Calculated properties

Crystal, Symmetry, Case, Functional, Remark, Result, experiment
LiNbO3-type MgTiO3, -, -, HSE06+BSE, -, E_b (lowest direct exciton) 0.914 eV; first bright exciton energy E_X 4.457 eV; index of refraction n at a wavelength of 589 nm accounting for electron-hole attraction 2.299, "MgTiO3 (geikielite (hexagonal), R-3): refractive index 2.19 (mean index)"
BaAl2AuZn, I4mm, -, rev-vdW-DF2, -, V/N 22.5 A^3/atom, -
Ti3ZnB4, Pmmm, -, PBEsol, without LO-TO splitting, ω_max(Γ) 886 cm⁻¹, -
Ta4WMoAg2, Amm2, -, PBEsol, -, D(E) averaged from about 0.2 eV below to about 0.2 eV above E_F 0.772 states/eV per atom; G_VRH 58.25 GPa; polycrystalline Young's modulus (Hill) 159.8 GPa; Voigt-Reuss-Hill Poisson ratio ν_VRH 0.372; aggregate compressional wave velocity V_P 4.364 km s⁻¹; transverse wave speed c_T in a polycrystalline solid 1.970 km s⁻¹, -
GaGeSb, P-3m1, -, LDA, -, V/N 26.1 A^3/atom, -
NaTaOCl4, C2, -2.4% biaxial strain in the (100) plane, rVV10, -, relative change in the (100) interplanar spacing 1.558 %, -
Zr2RuZn, P4/mmm, on the lattice of Ti2RuZn, r2SCAN, -, "D(E) averaged from about 0.2 eV below to about 0.2 eV above E_F 0.378 states/eV per atom; mean carrier speed at the Fermi energy 4.516 10⁵ m/s; unscreened plasma energy averaged over polarisation directions 4.547 eV; bare in-plane plasma frequency ω_p,ab 4.735 eV; free-carrier plasma energy in the c direction 4.146 eV; direction-averaged ρλ 14.28 10⁻¹⁶ Ω m²", -
NaK2AgO2, I4/mmm, -, PET-OMat-S (machine-learned potential), -, G_VRH 12.08 GPa; polycrystalline Young's modulus (Hill) 31.87 GPa; elastic stiffness constant C11 46.35 GPa; elastic stiffness constant C12 8.22 GPa; elastic stiffness constant C13 12.84 GPa; elastic stiffness constant C33 137.7 GPa, -
Li2Ga2S3Se, C2, -, SevenNet-0 (machine-learned potential), without LO-TO splitting, ω_max(Γ) 319 cm⁻¹, -
KTlS3, Cmc21, -, BEEF-vdW, -, V/N 29.2 A^3/atom, -
LaAgOS, Cmme, -, r2SCAN, -, V/N 19.7 A^3/atom, LaAgOS (P4/nmm): volume 18.74 Å³/atom (diffraction)
GeS2, P21/c, -, r2SCAN+D3(BJ), -, average distance from Ge to its 4 nearest neighbors 2.226 Å, -
HgF2, Pnma, +2% uniaxial strain along [100], r2SCAN, -, V/N 13.0 A^3/atom, unstrained HgF2 (Fm-3m): volume 14.17 Å³/atom (diffraction)
MnN, P-62m, -, HSE06, doubtful, lowest zone-center optical phonon frequency (negative if imaginary) -312.7 cm⁻¹, -
ZnHfF6, R-3, -, r2SCAN, -, electron band mass 0.57 mₑ, -
Al2Ga3P3Se3, Pm, -, rSCAN, -, V/N 22.5 A^3/atom, -
ordered ReSTe0.75Se0.25, R3m, -0.5% biaxial strain in the (0001) plane, rev-vdW-DF2, -, D(E) averaged from about 0.4 eV below to about 0.4 eV above E_F 0.149 states/eV per atom; elastic strain energy 0.611 meV per atom; mean in-plane normal stress in the tension-positive convention -0.899 GPa, -
GaAl3AsSb3, R3m, -1.5% uniaxial strain along [1-100], r2SCAN, -, V/N 27.4 A^3/atom, -
CdZrO3, Pnma, -, r2SCAN, -, calculated density 6.615 g cm⁻³; avg. NN distance r_NN 2.134 Å; a 5.691 Å; lattice parameter b 8.033 Å; lattice constant c 5.526 Å; mean distance between the cadmium site and the 8 closest atoms 2.536 Å, -
InFeF6, P-1, -0.5% uniaxial strain along [11-20], SevenNet-l3i5 (machine-learned potential), -, V/N 15.1 A^3/atom, -
LuNbO4, Cmc21, -, HSE06, -, calculated electronic band gap 4.44 eV, -
CsRbPdH2, R3m, -, PET-OMat-S (machine-learned potential), -, G_VRH 4.17 GPa; polycrystalline Young's modulus (Hill) 11.14 GPa; elastic stiffness constant C11 16.02 GPa; elastic stiffness constant C12 9.50 GPa; elastic stiffness constant C13 7.59 GPa; elastic stiffness constant C33 21.35 GPa, -
BaSr5SSe3Te2, Cm, -, HSE06, -, calculated electronic band gap 2.62 eV, -
ordered Mg0.4Zn0.6S0.8Te0.2, R3m, -, r2SCAN+D4, -, electron band mass 0.21 mₑ, -